First-principles data

| Compound | Space group | Case | experiment | Theory | Remark | Result |
|---|---|---|---|---|---|---|
| BiFSrZn | P4/nmm | +1.5% biaxial strain in the (001) plane | - | DFT (PBEsol) | - | mean atomic volume 22.4 Å^3/atom |
| BaCu2P2 | I4/mmm | +1.2% biaxial strain in the (100) plane | - | DFT (r2SCAN) | - | density of electronic states g(E) within roughly 0.2 eV on either side of the Fermi level 0.501 states/eV per atom; strain energy Es 2.292 meV/atom; mean in-plane stress (negative in compression) 1.694 GPa |
| B11 AuTi | P4/nmm | -3% biaxial strain in the (110) plane | - | r2SCAN+rVV10 | - | density of electronic states g(E) within roughly 0.2 eV on either side of the Fermi level 0.490 states/eV per atom; ⟨vF⟩ 4.245 10⁵ m/s |
| Ta2Mo4C3 | C2/m | C2/m order with 39% unlike pairs | - | DFT (r2SCAN) | - | ρ_calc 11.14 g cm⁻³; nearest-neighbor distance averaged over all atoms 2.128 angstrom; a-axis length 10.88 angstrom; cell length b 3.071 angstrom; unit-cell parameter c 7.134 angstrom; β (conventional cell) 102.0 deg |
| Zr6AgSn | Pm-3 | - | - | PET-OMAD-S (machine-learned potential) | - | formation energy -0.23 eV per atom |
| Li2CdSiSe2Te2 | Fmm2 | - | - | DFT (r2SCAN) | - | calculated electronic band gap 1.32 eV |
| NaSSeY | R3m | - | - | SevenNet-l3i5 (machine-learned potential) | - | mean atomic volume 24.6 Å^3/atom |
| CdLu6SiZn4 | Cmmm | - | - | DFT (r2SCAN) | - | density of electronic states g(E) within roughly 0.4 eV on either side of the Fermi level 0.545 states/eV per atom; Voigt–Reuss–Hill shear modulus 43.58 GPa; aggregate Young's modulus Y (VRH) 109.6 GPa; Hill-averaged Poisson ratio 0.257; speed of sound (longitudinal, polycrystalline) 3.738 km s⁻¹; polycrystalline transverse sound velocity 2.137 km s⁻¹ |
| AlB4N5 | I-4 | +3% uniaxial strain along [001], other dimensions held | - | TASK | - | directionally averaged hole effective mass (harmonic mean) 0.563 m_0 |
| ordered Mg0.4Hg0.6Te | I-4m2 | -0.8% biaxial strain in the (001) plane | - | hybrid DFT (HSE06) | - | calculated electronic band gap 1.05 eV |
| wurtzite-stannite Cu2CdGeS4 | Pmn21 | - | volume 19.85 Å³/atom (diffraction) | hybrid DFT (HSE06) | - | mean atomic volume 20.1 Å^3/atom |
| C2Cr3N4Nb3 | P3m1 | - | - | MACE-MPA-0 (machine-learned potential) | - | softest optical mode frequency at q = 0 (negative if unstable) -82.26 cm^-1 |
| TiMnSb | P4/nmm | - | - | PBEsol+DMFT | - | max. long-lived d moment (PM state) 0.304 Bohr magnetons; max. instantaneous d moment 1.965 Bohr magnetons; QP mass enhancement 1.366 |
| P3Sb | R3 | - | - | OFR2 | - | formation energy 0.08 eV per atom |
| CaGa3Li | I-4m2 | -3% uniaxial strain along [100] | - | DFT (r2SCAN) | - | unit-cell parameter c 11.12 angstrom; ρ_calc 4.459 g cm⁻³; nearest-neighbor distance averaged over all atoms 2.658 angstrom; minimum first-shell coordination distance d_min of Ga 2.490 angstrom; largest Ga–ligand distance in the first coordination shell 2.594 angstrom; mean transverse strain ε_trans 0.783 % |
| LaLiCdAs2 | P3m1 | +1.5% biaxial strain in the (0001) plane | - | SCAN | - | directionally averaged hole effective mass (harmonic mean) 0.257 m_0 |
| Sn3SeTe2 | I4/mmm | +1.5% uniaxial strain along [001] | - | WC | - | calculated electronic band gap 0.00 eV |
| Ca2Se4Ti | Cmmm | - | - | evGW@r2SCAN | - | threshold energy for strong absorption (10 per micrometer) 2.645 eV; reflectivity at 589 nm 21.61 %; optical constant n at 589 nm 2.738; optical extinction coefficient at a wavelength of 589 nm 0.000; optical constant n at 193 nm 2.066; optical extinction coefficient at a wavelength of 193 nm 0.904 |
| Pd2W3 | I4/mmm | +1% biaxial strain in the (110) plane | - | DFT (r2SCAN) | - | density of electronic states g(E) within roughly 0.2 eV on either side of the Fermi level 0.702 states/eV per atom; strain energy Es 1.258 meV/atom; mean in-plane stress (negative in compression) 1.237 GPa |
| SrPd3B | Imma | on the lattice of SrNi3B | - | HISS | - | density of electronic states g(E) within roughly 0.2 eV on either side of the Fermi level 0.202 states/eV per atom |
| Pt2S3Se3Ti | R3 | - | - | DFT (r2SCAN) | - | calculated electronic band gap 1.00 eV |
| fct iron platinum | - | - | volume 13.80 Å³/atom (diffraction) | SCAN+rVV10 | - | mean atomic volume 13.4 Å^3/atom |
| BaCuZn2 | Cmcm | +3% biaxial strain in the (100) plane, other dimensions held | - | DFT (r2SCAN) | doubtful | strain energy Es 11.91 meV/atom |
| C5Si2Ta2W | R3m | on the lattice of WTi2Si2C5 | - | DFT (r2SCAN) | - | nearest-neighbor distance averaged over all atoms 1.949 angstrom; avg. NN distance at the Ta site (4 neighbors) 2.044 angstrom |